Computed values

Crystal & Symmetry & Case & Functional & Remark & Highest zone-center phonon frequency [cm⁻¹] & lab value \\
\hline
Mo2IrSi3 & P4/mmm & (110) in-plane biaxial strain of +2% & PET-OMat-S (machine-learned potential) & without LO-TO splitting & 327 & - \\
B2Ga4As3Sb3 & P3m1 & - & PBEsol & without LO-TO splitting & 566 & - \\
ZnV2O6 & Amm2 & - & r²SCAN & without LO-TO splitting & 1078 & ZnV2O6 (C2/m): highest zone-centre phonon 914 cm⁻¹ (powder, Raman) \\
SrTiNb2O8 & C2/m & - & HSE12s & without LO-TO splitting & 966 & - \\
V3W5 & Im-3m & (110) in-plane biaxial strain of -1.5% & PBEsol & without LO-TO splitting & 318 & - \\
Zr2SSeTe2 & P3m1 & -0.8% uniaxial strain along [11-20] & rVV10 & without LO-TO splitting & 293 & - \\
NbRh & Pm-3m & - & LDA & without LO-TO splitting & 60 & - \\
TiW & P4/nmm & - & PBEsol & without LO-TO splitting & 275 & - \\
Sn3Si2 & R-3m & - & PBEsol & without LO-TO splitting & 438 & - \\
Ti2B & R-3m & - & HSE06 & without LO-TO splitting & 566 & - \\
Nb2MoRu4Ag & P4/mmm & - & PBEsol & without LO-TO splitting & 240 & - \\
In4As3Sb & Pmm2 & - & GFN1-xTB (tight binding) & without LO-TO splitting & 225 & - \\
CsLiZnF6 & P312 & at the lattice parameters of CsLiHgF6 & PBEsol & without LO-TO splitting & 438 & - \\
ScIrPtSn & I-4m2 & - & HSE06 & without LO-TO splitting & 287 & - \\
Cd4S3Se & I4/mmm & - & r²SCAN & without LO-TO splitting & 250 & - \\
Na2AcLuSe4 & P2/m & - & MACE-MPA-0+D3(BJ) (machine-learned potential) & without LO-TO splitting & 195 & - \\
In7AsSb6 & R3m & - & PET-MAD-S 1.6 (machine-learned potential) & without LO-TO splitting & 210 & - \\
In2Ga5Sb7 & R3m & - & PET-OMAD-S (machine-learned potential) & without LO-TO splitting & 212 & - \\
CuAuIn4 & P4/mmm & - & PBEsol & without LO-TO splitting & 166 & - \\
Pd2Mg3 & P-3m1 & - & HSE06 & without LO-TO splitting & 275 & - \\
InGa2Al3As4Sb2 & Cm & +3% uniaxial strain along [100] & r²SCAN & without LO-TO splitting & 351 & - \\
BeHgS2 & Cm & (001) in-plane biaxial strain of -0.75% & PBEsol & without LO-TO splitting & 562 & - \\
Co4HfNbSi4 & Cmmm & +0.8% [100] uniaxial strain & r²SCAN & without LO-TO splitting & 546 & - \\
CsRbHOCl & P1 & +1.5% biaxial strain in the (001) plane & GAM & without LO-TO splitting & 3863 & - \\